Calculated properties

WC gives FeSi-type ruthenium monosilicide a calculated energy gap of 0.22 eV. In experiments on it, the band gap is 0.26 eV (electrical transport).
HSE06 predicts that HgAsSb (P3m1, no. 156) (-1% biaxial strain in the (0001) plane) has a calculated energy gap of 0.00 eV.
LDA gives GeSi₇C₂ (Imm2, no. 44) a calculated energy gap of 0.00 eV.
r2SCAN predicts that BaNb4O6 (P4/mmm) has a calculated energy gap of 0.00 eV.
r2SCAN gives Sr₂FeIr₄Ge₃ (P-4m2, no. 115) (+0.75% uniaxial strain along [110]) a calculated energy gap of 0.00 eV.
MS1 predicts that Sr₂ZrPbO₆ (P2₁/c, no. 14) has a calculated energy gap of 2.60 eV.
r2SCAN predicts that a sheet of GeBiSbTe4 has a calculated energy gap of 0.55 eV.
evGW0@r²SCAN gives C₁₈H₁₀Cl₂O₂S₂ (P-1, no. 2) (at 1.5 GPa) a calculated energy gap of 2.91 eV. Experiment gives C18H10Cl2O2S2 (P-1) at ambient pressure an optical gap of 2.08 eV (295 K, optical spectroscopy).
GW (G0W0@HSE06) predicts that TiRuAl₂ (F-43m, no. 216) (+0.75% biaxial strain in the (111) plane) has a calculated energy gap of 0.55 eV.
LDA predicts that Sr₂Sc₂O₅ (P4/mmm, no. 123) (on the lattice of Sr2Lu2O5) has a calculated energy gap of 1.93 eV.
r²SCAN+D4 gives In₂Ga₂Se₃Te₃ (P2/m, no. 10) a calculated energy gap of 0.00 eV.
MS-PBEl gives Mg₂CdTe₃ (I4/mmm, no. 139) a calculated energy gap of 0.00 eV.